Calculated properties

At the rVV10 level, C14H10N4S4 (P-1) (1 GPa) shows an atomic volume of 10 Å³ per atom.
At the r2SCAN meta-GGA level, HfTi2Si3 (C2/c) shows a theoretical E_g of 0.0 eV.
As measured, unstrained V2ZnO6 (C2/m) has a smallest direct gap of 2.6 eV (powder, diffuse reflectance). According to optB86b-vdW, V2ZnO6 (C2) (uniaxially strained by -3% along [100]) has a theoretical E_g (direct) of 2.460 eV.
According to r2SCAN meta-GGA, beta-Nb2C (P-31m) (uniaxial ε_[11-20] = -3%, ε_⊥ = 0) has a density of states N(E) averaged over approximately E_F ± 0.2 eV of 0.406 states/eV per atom, a strain energy of 17.62 meV atom⁻¹ and a uniaxial tensile stress (negative in compression) of -13.43 GPa.
According to WC, W5Ag3 (C2/m) has an atomic volume of 16 Å³ per atom.
According to MS0, MgHf4N2Se (P-6m2) has an enthalpy of formation of -1.1 eV atom⁻¹.
At the DFT (PBEsol) level, WBi2O6 (C2/m) ((100) biaxial strain, ε = -2%) shows a m_e* of 1.87 mₑ.
According to r2SCAN meta-GGA, Al3GaP3As (Pm) has a hole effective mass (harmonic mean over directions) of 0.296 mₑ.
According to r2SCAN+D3(BJ), Bi2CuAuO2S2 (P-4m2) has a m_e* of 0.30 mₑ.
At the rigid-ion Morse (force field) level, Ti2Al2O7 (C2/c) (6 GPa) shows an atomic volume of 11 Å³ per atom.
At the DFT (PBEsol) level, Mn2Mg2S3Se (Cm) (uniaxially strained by +3% along [001]) shows a hole effective mass (harmonic mean over directions) of 1.216 mₑ, a maximum local spin moment of 4.095 Bohr magnetons, a strain energy of 3.477 meV atom⁻¹ and a uniaxial tensile stress (negative in compression) of 1.753 GPa.
According to r2SCAN meta-GGA, Ag4Pt7 (C2/m) has a unit-cell parameter a of 18.65 Å, a cell length b of 2.774 Å, a c lattice constant of 7.000 Å, a calculated density of 17.07 g/cm^3, a mean NN distance of 2.752 Å and a β angle of the conventional unit cell of 105.0 degrees.
At the MACE-MPA-0 (machine-learned potential) level, MgCd2Sc6Al3 (C2/m) shows a modulus of rigidity (Hill average) of 41.35 GPa, a Young's modulus (Voigt–Reuss–Hill average) of 101.9 GPa, an isotropic Poisson ratio (VRH) of 0.233, a polycrystalline longitudinal sound velocity of 5.471 km s⁻¹, a v_t (polycrystal) of 3.229 km s⁻¹ and a θ_D from the mean sound velocity of 386.5 K.
At the EAM (force field) level, CuPt4Ni3 (P4/mmm) shows an incompressibility of 210 GPa.
According to DFT (PBEsol), Bi2SnCd (Fm-3m) (remark: without LO-TO splitting) has a highest phonon wavenumber at q = 0 (without LO–TO splitting) of 85 1/cm.
At the HSE06 hybrid DFT level, RuY2LiO6 (C2/m) (5 GPa) shows a theoretical E_g of 2.2 eV.
At the HSE12s level, InRh2V2 (I4/mmm) (in the unit cell of Ta2Rh2In) shows a density of states N(E) averaged over approximately E_F ± 0.2 eV of 0.623 states/eV per atom.
According to HSE06 hybrid DFT, Ni2PdCoMn2 (P4/mmm) (4 GPa) (remark: doubtful: the cell isn't fully relaxed) has a density of states N(E) averaged over approximately E_F ± 0.2 eV of 0.234 states/eV per atom, a DOS spin polarization near E_F of -3.95 % and a maximum local spin moment of 4.277 Bohr magnetons.
According to HSE12, Hf8Si (I4/mmm) has a theoretical E_g of 0.0 eV.
According to DFT (PBEsol), PtZnLu2O6 (C2/m) (remark: doubtful: two programs disagree under PBEsol) has a m_e* of 1.03 mₑ.
At the PBEsol+SOC level, Nb2CrCN2 (I4/mmm) shows a magnetic moment per atom of 0.3 μB/atom.
At the PET-OMat-S (machine-learned potential) level, Ac2S2Te (P-3m1) shows an elastic stiffness c44 of 27.73 GPa, an isotropic Poisson ratio (VRH) of 0.324, a polycrystalline longitudinal sound velocity of 3.440 km s⁻¹, a v_t (polycrystal) of 1.756 km s⁻¹ and a θ_D from the mean sound velocity of 181.6 K.
According to optB88-vdW, CS2 (Cmce) has an atomic volume of 25 Å³ per atom.
According to r2SCAN meta-GGA, chalcopyrite InAuSe2 has an enthalpy of formation of -0.4 eV atom⁻¹.